Calculated properties

With DFT (LDA), we obtain for Sc2InGaO6 (R3) a mean atomic volume of 11.1 Å3/atom. Experiment gives NaBr (Fm-3m) a band gap of 7.1 eV. With HSE06@PBE, we obtain for B1 NaBr a theoretical energy band gap of 5.31 eV. With DFT-r2SCAN, we obtain for ordered GaP0.5As0.5 (P-4m2) a lowest zone-center optical phonon frequency (negative if imaginary) of 75.31 cm^-1. Calculations on hafnium tantalum niobium nitride (HfTa2NbN4) (P2/m) with MACE-MPA-0 (machine-learned potential) yield a modulus of rigidity (Hill average) of 60.18 GPa, a Young's modulus (Voigt–Reuss–Hill average) of 169.9 GPa, a Poisson's ratio (Hill) of 0.412, a longitudinal wave velocity of the polycrystalline aggregate of 5.586 km s⁻¹, a shear sound speed (polycrystalline) of 2.165 km s⁻¹ and a θD from the mean sound velocity of 327.2 K. Calculations on SnCSi6 (P-42m) ((001) in-plane biaxial strain of -1%) with DFT-PBEsol yield a mean atomic volume of 18.4 Å3/atom. Calculations on copper aluminum molybdenum oxide (CuAlMo2O8) (P2) with PET-MAD-S 1.6 (machine-learned potential) yield a lowest zone-center optical phonon frequency (negative if imaginary) of 116.3 cm^-1. Calculations on tin hafnium titanium oxide (Sn2HfTiO6) (I4mm) with DFT-PBEsol yield a lowest zone-center optical phonon frequency (negative if imaginary) of -80.13 cm^-1, an average electronic part of the relative permittivity of 7.000, a n_avg (long-wavelength limit, mean over directions) of 2.646 and a birefringence n∥ − n⊥ relative to the optic axis of -0.055. Calculations on indium gallium sulfide (InGaS3) (I4/mcm) with DFT-r2SCAN (remark: doubtful) yield a N(E) within ~0.2 eV of EF of 0.088 states/eV per atom.